First-principles data

DFT (PBEsol) run on Hf4CuGeN2 (P-6m2, no. 187) finished: ΔHf = -1.08 eV atom⁻¹
DFT (PBEsol) run on ordered Ga0.5Al0.5O (R-3m, no. 166) finished: average volume per atom = 10.4 Å³ per atom
r2SCAN meta-GGA run on In2Al3As3P2 (R3m) finished: average volume per atom = 24.0 Å³ per atom
r2SCAN+D3(BJ)-ATM run on ordered LiCaBr1.5Cl1.5 (P1, no. 1) finished: mean electronic dielectric constant ε∞ = 2.883, orientationally averaged refractive index in the long-wavelength limit = 1.698
vdW-DF-cx run on bismuth selenide iodide (BiSeI) (P6_3mc, no. 186) finished: theoretical Eg (direct) = 1.496 eV; vs observed: BiSeI (Pnma): smallest direct gap = 1.39 eV (film, room-temperature photoluminescence peak)
r2SCAN meta-GGA run on ordered In0.2Ga0.8Sb (Imm2, no. 44) (remark: doubtful: the gap is so narrow that the bands may be inverted) finished: directionally averaged hole effective mass (harmonic mean) = 0.046 m0
DFT (PBEsol) run on Ca2MnO3 (P-3m1, no. 164) (remark: doubtful) finished: directionally averaged hole effective mass (harmonic mean) = 3.641 m0
vdW-DF3-opt1 run on HfRuAl2 (F-43m, no. 216), lattice parameters set to TiRuAl2 values finished: theoretical band gap Eg = 0.21 eV
r2SCAN+D3(BJ) run on Li2ReCl6 (R-3) finished: ΔHf = -1.48 eV atom⁻¹
revTPSS run on Ba6ZrSe5S3 (Fmm2, no. 42) (remark: doubtful: it includes the strain energy of another functional's geometry) finished: ΔHf = -2.04 eV atom⁻¹
DFT-LDA run on molybdenum hemicarbide (Mo2C) (P-3m1, no. 164), lattice parameters set to Ta2C values finished: theoretical band gap Eg = 0.00 eV; vs observed: unstrained Mo2C (hexagonal, L'3 type, P63/mmc): band gap = 0 eV (a metal, no gap)
r2SCAN meta-GGA run on Zr2AgAuZn2 (P-6m2), at 2.5 GPa finished: density of states N(E) averaged over approximately EF ± 0.2 eV = 0.529 states/eV per atom
PET-OMat-S (machine-learned potential) run on BaMg2AgAl (I4mm, no. 107) finished: average volume per atom = 27.4 Å³ per atom
HSE06 hybrid DFT run on V3MoRu2 (P4/mmm, no. 123) (remark: doubtful: it includes the strain energy of another functional's geometry) finished: ΔHf = -0.36 eV atom⁻¹
SG4 run on CaCdOTe (P63mc) finished: lowest optical phonon frequency at Γ (imaginary shown as negative) = 39.18 cm^-1
HSE06 hybrid DFT run on Cu2CdSnS2Te2 (Fmm2), at 2 GPa finished: theoretical Eg (direct) = 0.683 eV